| compound | space group | theory | E_f [eV atom⁻¹] | experiment |
|---|---|---|---|---|
| Ga2SnTe3 | R3m | r2SCAN+rVV10 | -0.33 | - |
| ScPt3 | P63/mmc | PBE | -1.01 | ScPt3 (Pm-3m): formation enthalpy -380 kJ/mol |
| NaAlSi3O8 | P2 | r2SCAN | -2.96 | NaAlSi3O8 (low albite, P-1): formation enthalpy -3935.1 kJ/mol (298 K, from the elements, adjusted for consistency with phase equilibria) |
| TiCuSb | Cmcm | r2SCAN | -0.20 | - |